Computed values

Within DFT-r2SCAN, Hf2AuZn2 (space group P4/mbm) is found to have an EFG Vzz (Au) of 15.9 ×10²¹ V/m² and an asymmetry parameter η of the Au EFG tensor of 0.00.

Cs3KAu2As2 (space group Pm) was studied in r2SCAN+rVV10, where its abs(CQ) for Au equals 709 MHz and its maximum gold nuclear quadrupole resonance (NQR) frequency equals 355 MHz.

orthorhombic Mn₃CoRu₂As₃ (space group Amm2, no. 38) was studied in r2SCAN + spin-orbit coupling, where its μ_orb of Co (spins ∥ c) equals 0.009 μ_B.

rhombohedral yttrium monochloride (space group R3̄m, no. 166) was studied in DFT-HSE06, where its largest unsigned sphere-projected magnetic moment among yttrium sites equals 0.15 μ_B.

Within DFT-r2SCAN, Lu2ZnO4 (space group C2/m) is found to have a polaron effective mass mp* (holes) of 6.3 m0.

The 197Au Mössbauer effect in hexagonal Pd₆AuSb (space group P6̄m2, no. 187) was studied in DFT-r2SCAN, where its nuclear quadrupole splitting of Au equals 0.28 mm/s, its EFG Vzz (Au) equals 2.64 ×10²¹ V/m² and its asymmetry parameter η of the Au EFG tensor equals 0.00.

Within DFT-HSE06, tetragonal MnV₂O₄ (space group I4₁/a, no. 88) is found to have a largest unsigned sphere-projected magnetic moment among manganese sites of 4.04 μ_B and a largest unsigned sphere-projected magnetic moment among vanadium sites of 1.52 μ_B. Experimentally, it has an ordered moment of 0.95 μB (tetragonal distorted spinel, single crystal, for V, single-crystal neutron diffraction). Experimentally, MnV2O4 (Fd-3m) has an ordered moment of 4.2 μB (for Mn, roughly, at 5 K, by neutron diffraction, on a powder).

Within HSE06 with a spin-orbit shift, the TiNBr/Bi₂Te₂S vdW heterojunction (remark: unreliable, as it has next to no gap) is found to have a calculated band gap Eg of Bi₂Te₂S of 0.576 eV and a calculated band gap Eg of TiNBr of 1.597 eV.

Within DFT-r2SCAN, the 197Au Mössbauer effect in tetragonal LaCu₂Au₄ (space group I4/mmm, no. 139) is found to have a nuclear quadrupole splitting of Au of 2.04 mm/s, an EFG Vzz (Au) of 18.9 ×10²¹ V/m² and an asymmetry parameter η of the Au EFG tensor of 0.33.

Within r2SCAN + spin-orbit coupling, Mn2Fe3Ge (space group I41/amd) is found to have a magnetic anisotropy energy density of -0.0048 MJ/m³ and a magneto-crystalline anisotropy energy E_MCA of -0.0004 meV per magnetic atom.

K2ClF6 (space group C2/m) was studied in r2SCAN shifted to the HSE06 gap, where its RI at 589 nm equals 3.60.

Sr2Ag4SbAs3 (space group P-4m2) was studied in DFT-r2SCAN, where its elastic constant C44 equals 7.6 GPa.

Within r2SCAN+rVV10, C13H5Cl4N2S (space group P-1) is found to have a nearest-neighbour C–H distance of 1.08 Å, a nearest-neighbour C–N distance of 1.33 Å, a closest C–C contact distance of 1.39 Å, a nearest-neighbour N–S distance of 1.61 Å and a nearest-neighbour C–Cl distance of 1.71 Å.

Within r2SCAN + spin-orbit coupling, cubic Ba₂InRuO₆ (space group Fm3̄m, no. 225) is found to have a μ_orb of Ru (spins ∥ c) of -0.021 μ_B and a Ru orbital moment for magnetization along the a axis of -0.019 μ_B.

Within DFT-r2SCAN, tetragonal MoPt₂ (space group I4/mmm, no. 139) is found to have an EFG Vzz (Mo) of -0.08 ×10²¹ V/m², an abs(CQ) for Mo of 0.045 MHz, a maximum molybdenum nuclear quadrupole resonance (NQR) frequency of 0.013 MHz, an EFG Vzz (Pt) of 3.75 ×10²¹ V/m² and an asymmetry parameter η of the Pt EFG tensor of 0.00.

Within r2SCAN with HSE06 band edges, the hydrogen interstitial (Hᵢ) in cubic barium aluminum niobate (space group Fm3̄m, no. 225) (growth conditions most conducive to defect formation) (remark: further charges may be stable) is found to have an energy of defect formation with the Fermi level at the gap centre of 0.90 eV.

BaIr2Al9 (space group P6/mmm) was studied in DFT-r2SCAN, where its abs(CQ) for Ir equals 198 MHz and its maximum iridium nuclear quadrupole resonance (NQR) frequency equals 99.2 MHz.

Within r2SCAN+rVV10, orthorhombic SrHgSnS₄ (space group Ama2, no. 40) is found to have an abs(CQ) for Hg of 271 MHz and a maximum mercury nuclear quadrupole resonance (NQR) frequency of 147 MHz.

Within r2SCAN+rVV10 shifted to the HSE06 gap, C14H12BF2NO2 (space group Cc) is found to have a Vd of 5.2.

monolayer BiOI on Ti(0001) was studied in r2SCAN+rVV10 with HSE06 band edges (remark: this method failed a lab check: a barrier's change between two contacts, against spectra), where its electron barrier height equals -0.721 eV.

Within DFT-r2SCAN, the 197Au Mössbauer effect in hexagonal BaCaAu₄ (space group P6/mmm, no. 191) is found to have a nuclear quadrupole splitting of Au of 2.45 mm/s, an EFG Vzz (Au) of 23.1 ×10²¹ V/m² and an asymmetry parameter η of the Au EFG tensor of 0.00.

A random alloy of Ni0.75Zn0.25TiO3 (space group R-3) was studied in r2SCAN+U, where its mixing energy per atom (ΔE_mix) equals 0.7 meV atom⁻¹, its interaction parameter Ω equals 0.018 eV per shared site and its total spin moment per atom equals 0.00 μB per atom.

Sc4CoPt2 (space group R-3m) was studied in DFT-r2SCAN, where its EFG Vzz (Pt) equals -1.82 ×10²¹ V/m² and its asymmetry parameter η of the Pt EFG tensor equals 0.12.

hexagonal CaIr₂Ga₉ (space group P6/mmm, no. 191) was studied in DFT-r2SCAN, where its EFG Vzz (Ir) equals 4.61 ×10²¹ V/m² and its asymmetry parameter η of the Ir EFG tensor equals 0.00.